DFT-r2SCAN predicts that CuSeO₄ (space group C2/c, #15) has an a-axis lattice constant of 7.894 angstrom, a b of 5.688 angstrom and a c-axis lattice parameter of 7.679 angstrom.
As measured, Sr2AlNbO6 (Fm-3m) has a = 7.786 Å (experimental cell edge). DFT-HSE06 predicts that double perovskite Sr₂AlNbO₆ has an a-axis lattice constant of 7.770 angstrom.
DFT-r2SCAN gives Cl_P (site 3 of 8) in TaNbMo₂P₄ (space group P3m1, #156) (Cl doping level: 4.17%) an a-axis lattice constant of 3.276 angstrom, a c-axis lattice parameter of 26.10 angstrom, an average bond length at the dopant site (6 nearest neighbors) of 2.559 angstrom and an atomic volume change ΔΩ/Ω0 of 0.234 %.
DFT-r2SCAN predicts that Bi_Te (next to 2 Ge, 3 In and 1 Sn) in In₂SnGeTe₄ (space group P2/m, #10) (Bi doping level: 4.17%) has an a-axis lattice constant of 7.590 angstrom, a b of 4.382 angstrom, a c-axis lattice parameter of 7.602 angstrom, an average bond length at the dopant site (6 nearest neighbors) of 3.094 angstrom and an atomic volume change ΔΩ/Ω0 of -0.052 %.
DFT-r2SCAN gives Ba₂Mg₃Al (space group R3̄m, #166) an a-axis lattice constant of 6.418 angstrom and a c-axis lattice parameter of 15.87 angstrom.
DFT-r2SCAN predicts that Br_Se (site 2 of 3) in HfSn₃S₅Se₃ (space group Cm, #8) (1/6 substitution) has an a-axis lattice constant of 12.87 angstrom, a b of 7.656 angstrom, a c-axis lattice parameter of 7.446 angstrom, an average bond length at the dopant site (3 nearest neighbors) of 2.891 angstrom and an atomic volume change ΔΩ/Ω0 of 0.873 %.
Experimentally, AgCu2PS4 (Pmn21) has a = 7.632, b = 6.292, c = 6.176 Å (single crystal, 293 K, single-crystal X-ray diffraction, on the paper's own axes). DFT-HSE06 gives AgCu₂PS₄ (space group Pmn2₁, #31) an a-axis lattice constant of 7.696 angstrom, a b of 6.323 angstrom and a c-axis lattice parameter of 6.213 angstrom.
DFT-r2SCAN predicts that Bi_Se in SnSe (space group I4/mmm, #139) (1/18 substitution) has an a-axis lattice constant of 4.265 angstrom, a c-axis lattice parameter of 12.88 angstrom, an average bond length at the dopant site (5 nearest neighbors) of 3.095 angstrom and an atomic volume change ΔΩ/Ω0 of -1.444 %.
DFT-r2SCAN predicts that Ga_Al (site 6 of 7) in InAl₇P₂As₆ (space group Pm, #6) (1/14 substitution) has an a-axis lattice constant of 6.957 angstrom, a b of 4.018 angstrom, a c-axis lattice parameter of 13.30 angstrom, an average bond length at the dopant site (4 nearest neighbors) of 2.464 angstrom and an atomic volume change ΔΩ/Ω0 of -0.025 %.
DFT-HSE06 predicts that Ba₃CaSe₄ (space group Cmmm, #65) has an a-axis lattice constant of 9.163 angstrom, a b of 12.95 angstrom and a c-axis lattice parameter of 4.581 angstrom.
DFT-r2SCAN gives In substituting for Al (next to 4 Al and 8 Ta) in Ta5Al3 (space group Cmmm) (1 in 12) an a-axis lattice constant of 8.598 angstrom, a b of 8.729 angstrom, a c-axis lattice parameter of 3.665 angstrom, an average bond length at the dopant site (12 nearest neighbors) of 2.944 angstrom and an atomic volume change ΔΩ/Ω0 of 1.048 %.
DFT-PBEsol gives Si₅C (space group P6̄m2, #187) an a-axis lattice constant of 3.555 angstrom and a c-axis lattice parameter of 18.10 angstrom.